DFT results

| crystal | space group | case | functional | remark | result | measured |
|---|---|---|---|---|---|---|
| scheelite-type SrZnF4 | - | +1.5% biaxial strain in the (100) plane | DFT-r2SCAN | - | 50th-percentile optical transition energy 14.21 eV; E(ε) − E(0) 1.023 meV/atom; mean biaxial stress (tension positive) 1.150 GPa | - |
| LiSc4Co2 | R-3m, No. 166 | - | DFT-HSE06 | doubtful: it relaxed to a cell whose proportions differ from the given one's by over 8% | B0 82 GPa | - |
| Bi2SbS4 | Imma, No. 74 | +2% uniaxial strain along [100], other dimensions held | BEEF-vdW | - | density of states N(E) averaged over approximately EF ± 0.4 eV 0.352 states/eV per atom | - |
| Y4Pd2ZnGa | R-3m | - | HSEsol | - | density of states N(E) averaged over approximately EF ± 0.2 eV 0.525 states/eV per atom | - |
| ZrAuAl | Imma, No. 74 | - | AM05 | - | formation enthalpy -0.6 eV atom⁻¹ | - |
| NpPd2Si2 | I4/mmm, No. 139 | +2.4% biaxial strain in the (110) plane | DFT-r2SCAN | not the ground state | average volume per atom 18 Å^3/atom | - |
| YZrPt6 | P4/mmm, No. 123 | - | MACE-MPA-0 (machine-learned potential) | - | lowest optical-branch frequency at the BZ center (negative for an imaginary mode) 82.24 cm-1 | - |
| hexagonal TeSb2 | P-3m1 | at 1 GPa | r2SCAN+D3(BJ) | - | a-axis lattice constant 4.290 Å; cell length c 17.39 Å; theoretical density 6.668 g/cc; average nearest-neighbour interatomic distance 2.976 Å; mean first-shell distance ⟨R⟩ for the Sb site 2.991 Å | TeSb2 (P-3m1) at ambient pressure: a = 4.272, c = 17.633 Å |
| TiAu4 | C2/m | - | DFT-PBEsol | - | formation enthalpy -0.3 eV atom⁻¹ | - |
| In2Al3N5 | C2/m, No. 12 | +1% biaxial strain in the (001) plane | PET-MAD-S 1.6+D3(BJ) (machine-learned potential) | - | average volume per atom 10 Å^3/atom | - |
| TaIrGe | P-42m | - | DFT-HSE06 | - | density of states N(E) averaged over approximately EF ± 0.4 eV 0.077 states/eV per atom | - |
| CdZnTe2 | P-4m2 | +3% uniaxial strain along [110] | DFT-HSE06 | - | a-axis lattice constant 4.521 Å; cell length c 6.320 Å; theoretical density 5.569 g/cc; average nearest-neighbour interatomic distance 2.725 Å; d_min(Cd–first shell) 2.829 Å; maximum first-shell bond length around cadmium 2.829 Å | - |
| ZrMn2Zn3 | P4/mmm, No. 123 | - | DFT-PBEsol | not the ground state | net magnetization 1.0 Bohr magnetons per atom | - |
| HfSn2SSe5 | P3m1 | -1.5% uniaxial strain along [1-100] | rev-vdW-DF2 | - | average volume per atom 25 Å^3/atom | - |
| CoNiPd4 | Amm2, No. 38 | - | DFT-PBEsol | - | density of states N(E) averaged over approximately EF ± 0.2 eV 1.461 states/eV per atom; spin polarization around the Fermi energy -77.07 %; max. atomic spin moment ms 2.067 μ_B | - |
| HfTiS4 | P-3m1 | - | r2SCAN+D3(BJ) | - | average volume per atom 21 Å^3/atom | - |
| V7Sn | I4/mmm, No. 139 | - | MS1 | - | average volume per atom 14 Å^3/atom | - |
| RbCrSe2 | C2/c, No. 15 | - | DFT-PBEsol | - | max. atomic spin moment ms 1.536 μ_B | - |
| SrPbMgH6 | P3m1 | +1.2% shear strain between [0001] and [1-100] | DFT-HSE06 | - | calculated direct gap Eg,dir 2.998 eV; 50th-percentile optical transition energy 5.385 eV; E(ε) − E(0) 0.127 meV/atom; tangential stress 0.267 GPa | - |
| MnAu5 | Pmmn, No. 59 | - | SevenNet-0 (machine-learned potential) | - | lowest optical-branch frequency at the BZ center (negative for an imaginary mode) 32.04 cm-1 | - |
| HfCoGa2 | Cmcm, No. 63 | - | GAM | doubtful: it includes the strain energy of another functional's geometry | formation enthalpy -0.5 eV atom⁻¹ | - |
| CoTeI | P21/m, No. 11 | - | rev-vdW-DF2 | - | formation enthalpy -0.3 eV atom⁻¹ | - |
| YHCl2 | P63/mmc, No. 194 | +1% uniaxial strain along [1-100], other dimensions held | HSE06+D3(BJ) | doubtful: the result may have an error that comes from the set-up or the analysis | electron effective mass m* 0.97 m_e | - |
| Mn3Pt | Pm-3m, No. 221 | spins parallel | DFT-PBEsol | - | average volume per atom 12 Å^3/atom | - |